Task: estimate the TASK result for ordered BaZnGe0.5Sn0.5 (P-6m2, #187) (uniaxially strained by -1.5% along [0001]).
Answer: DOS within ~0.2 eV of EF 0.128 states/eV per atom

Q: What does MS0 give for CoPt7 (Fm-3m, #225) (+2% equibiaxial strain in (001)) (remark: doubtful)?
A: The DOS within ~0.2 eV of EF is 1.391 states/eV per atom.

Task: estimate the B1WC result for SrAsP2 (P-1, #2).
Answer: calculated min. direct gap 1.653 eV

Task: estimate the DFT (PBEsol) result for Ba2SrScO6 (Fm-3m) (at 8 GPa).
Answer: DOS within ~0.2 eV of EF 1.290 states/eV per atom

Task: estimate the rev-vdW-DF2 result for orthorhombic copper metagermanate (+1.5% shear deformation between [001] and [100]).
Answer: total magnetic moment per atom 0.2 μ_B/atom

Task: estimate the optB88-vdW result for Ca2In (P-62m) (remark: doubtful).
Answer: DOS within ~0.2 eV of EF 0.611 states/eV per atom

Task: estimate the r2SCAN meta-GGA result for LaCdPS (R-3m, #166).
Answer: atomic volume 25 A^3/atom

Q: What does MACE-MPA-0 (machine-learned potential) give for cubic CsPbF3 (Pm-3m)?
A: The atomic volume is 24 A^3/atom.
In experiments on CsPbF3 (Pm-3m), the volume is 22.12 Å³/atom (diffraction).

Task: estimate the PET-OMAD-S (machine-learned potential) result for ordered Hg0.5Zn0.5Se0.5Te0.5 (Pmn21, #31) (+1% uniaxial deformation along [100], cell otherwise fixed).
Answer: strain energy per atom 0.609 meV per atom and uniaxial stress σ (positive in tension) 0.698 GPa

Task: estimate the MACE-MPA-0 (machine-learned potential) result for TaPt2Ni (I4/mmm, #139).
Answer: C44 131.0 GPa, Poisson's ratio from the Hill-averaged bulk and shear moduli 0.322, polycrystalline longitudinal sound velocity 4.899 km s⁻¹, transverse acoustic velocity vT in polycrystalline form 2.508 km s⁻¹ and elastic Debye temperature θD 340.4 K

Task: estimate the DD-RSH-CAM result for GeSi5N8 (I-4).
Answer: calculated min. direct gap 6.306 eV

Task: estimate the B3LYP result for Ca2CoTeO6 (P21/c, #14) (in the ferromagnetic phase).
Answer: calculated energy band gap 3.7 eV